DFT results

[GGA-PBEsol] orthorhombic FeTeS in Pmn2₁, No. 31: longest center-to-vertex distance in the Te coordination polyhedron = 2.591 angstrom
[MACE-MPA-0 (machine-learned potential)] trigonal Mg₃SeTe₂ in P3m1, No. 156: V/N = 32 A^3/atom
[r²SCAN] hexagonal Sc₂ZrN₂S₂ in P6̄m2, No. 187: calculated energy gap = 0.9 eV
[PET-OMat-S (machine-learned potential)] orthorhombic PtCu₂Al₃ in Fmm2, No. 42 (remark: without LO-TO splitting): highest-frequency Γ mode without LO–TO splitting = 370 cm^-1
[GLLB-SC] YScInN3 in C2/m, at 4 GPa: directional harmonic mean hole mass ⟨1/m_h*⟩⁻¹ = 0.669 m_e
[GGA-PBEsol] tetragonal Ag₃Al in I4/mmm, No. 139: density ρ = 8.978 g/cc, mean nearest-neighbour distance = 2.812 angstrom, cell length a = 3.976 angstrom, c = 8.202 angstrom, mean bond length between the Ag site and its 12 nearest neighbours = 2.841 angstrom [expt.: Ag3Al (Mn type (cP20), P4332): density 8.7 g/cm³]
[GGA-PBE] MoSSe, sheet (remark: doubtful): EA = 4.1 eV
[r²SCAN] wurtzite GaAs in P63mc: shear modulus (VRH average) = 46.73 GPa, E_VRH = 115.5 GPa, energy difference ΔE with respect to the zincblende phase = 12.23 meV per atom, Poisson's ratio (Voigt–Reuss–Hill average) = 0.235, empirical-model Hv = 7.056 GPa [expt.: GaAs (phase not stated): shear modulus 46.6 GPa (isotropic average); GaAs (sphalerite, F-43m): Poisson's ratio 0.29; GaAs (zinc blende, F-43m): microindentation hardness 721 kgf/mm² (20 g load, PMT-3 microhardness tester); GaAs (zincblende, F-43m): Young's modulus 120 GPa]
[GGA-PBEsol] anti-CdCl2-type Cs₂O in R3̄m, No. 166, -3.6% isotropic strain within the (0001) plane (remark: without LO-TO splitting): highest-frequency Γ mode without LO–TO splitting = 316 cm^-1
[GGA-PBEsol] InSc2N3 in P-3m1: V/N = 12 A^3/atom
[optB88-vdW] K2BiCPO7 in P21/m, +1.5% uniaxial strain along [100]: CBM effective mass = 1.07 m_e
[GGA-PBE] PdNi3 in Cmmm, -2.4% biaxial strain in the (100) plane: DOS within ~0.2 eV of E_F = 1.547 states/eV per atom, degree of spin polarisation around E_F = -77.33 %, largest atomic spin magnetic moment = 0.750 μ_B
[HSE06@PBE] cubic ZrO2 in Fm-3m, at 5 GPa: calculated energy gap = 5.4 eV [expt.: ZrO2 (cubic fluorite, Fm-3m) at ambient pressure: band gap 5.8 eV (indirect)]
[GGA-PBEsol] orthorhombic ordered Hf₀.₅Ti₀.₅O₂ in P2₁2₁2, No. 18, sheared by +3% between the [100] and [010] axes (remark: without LO-TO splitting): highest-frequency Γ mode without LO–TO splitting = 792 cm^-1
[GFN1-xTB (tight binding)] InB5P6 in Amm2: V/N = 18 A^3/atom
[r²SCAN] In2PSb in P-4m2, on the lattice of In2PAs: lowest zone-center optical phonon frequency (negative if imaginary) = 31.51 cm^-1
[GGA-PBE] orthorhombic SrPbBi₄O₈ in Amm2, No. 38: V/N = 17 A^3/atom
[rSCAN] monoclinic Ti₄W₃IrSi₈ in Pm, No. 6, P = 8 GPa (remark: doubtful: it relaxed to a cell whose proportions differ from the given one's by over 8%): DOS within ~0.4 eV of E_F = 0.561 states/eV per atom
[GLLB-SC] monoclinic HfO₂, P = 6 GPa (remark: doubtful): directional harmonic mean hole mass ⟨1/m_h*⟩⁻¹ = 1.686 m_e
[GGA-PBE] hexagonal ZnS, -1.5% [11̄00] uniaxial strain: V/N = 20 A^3/atom [expt.: unstrained ZnS (P63mc): volume 19.81 Å³/atom (diffraction)]
[vdW-DF] trigonal Bi₂YScO₆ in P3m1, No. 156: CBM effective mass = 0.48 m_e
[PET-MAD-S 1.6+D3(BJ) (machine-learned potential)] zinc blende SiC: ΔE relative to R3m = -2.46 meV per atom
[PET-MAD-S 1.6 (machine-learned potential)] CuAu-ordered Ga₀.₅Al₀.₅As (remark: without LO-TO splitting): highest-frequency Γ mode without LO–TO splitting = 368 cm^-1
[r²SCAN] cubic Ti₃AlSi in Pm3̄m, No. 221: heat of formation = 0.1 eV per atom
[LDA] diamond-cubic Ge in Fd-3m: V/N = 23 A^3/atom [expt.: volume 22.64 Å³/atom (298 K, diffraction)]
[r²SCAN] trigonal Ta₂V₃MoC₆ in P3m1, No. 156, with the lattice vectors of Ta₂Nb₃MoC₆: DOS within ~0.4 eV of E_F = 0.524 states/eV per atom
[PET-OMAD-S (machine-learned potential)] trigonal In₃Al₃N₄As₂ in P3m1, No. 156: heat of formation = -0.3 eV per atom
[r2SCAN+SOC] SnIn2Te4, sheet: DOS within ~0.2 eV of E_F = 0.221 states/eV per atom
[GGA-PBEsol] Si2N2O in Cmc21, -1.2% biaxial strain in the (010) plane: longest center-to-vertex distance in the O coordination polyhedron = 1.628 angstrom, out-of-plane strain ε_⊥ for the (010) orientation = 0.542 %
[WC] rhombohedral Ti₄NbN₅ in R3̄m, No. 166: DOS within ~0.2 eV of E_F = 0.426 states/eV per atom
[GGA-PBEsol] MgZnO2 in P3m1: heat of formation = -2.1 eV per atom
[GGA-PBEsol] monoclinic InGaO₃ in C2/m, No. 12, +1.5% isotropic strain within the (001) plane: V/N = 13 A^3/atom [expt.: unstrained InGaO3 (P63/mmc): volume 11.42 Å³/atom (diffraction)]